According to revTPSS, a (001) film of HfZrO4 (about 7 Å thick ({100} on the underlying tetragonal axes)) has an EA of 2.04 eV.
According to PBEsol+D3(BJ), a 2D form of S1 Se1 Si1 (P3m1) (number of layers: 3) (remark: doubtful) has an EA of 5.84 eV.
According to DFT-PBEsol, the (11-20) surface of ScInO3 (R3c) (8.1 Å film) has an EA of 4.53 eV.
According to HSE06@PBE, the Bi1 I1 Se1 (010) surface (Pnma) (4.2 Å thick layer) has an EA of 3.79 eV. Experimentally, Bi1 I1 Se1 (Pnma) has an electron affinity of 4.1 eV (film, UPS ionisation energy minus the measured optical gap).
At the HSE06@PBE level, the As1 Ga1 I1 Li1 (112̄0) surface (R3m) (6.2 Å thick layer) shows an EA of 3.89 eV.
According to PBE+D3(BJ), a 2D form of Cd1 Cl2 (P4̄m2) (number of layers: 2) has an EA of 4.52 eV.
According to DFT (LDA), the ordered Na₀.₅Li₂.₅P (112̄0) surface (P3m1) (6.5 Å thick layer) has an EA of 2.68 eV.
At the PBE+D4 level, the Cs1 Ga2 Rb1 S4 (100) surface (C2) (14.1 Å thick layer) shows an EA of 2.19 eV.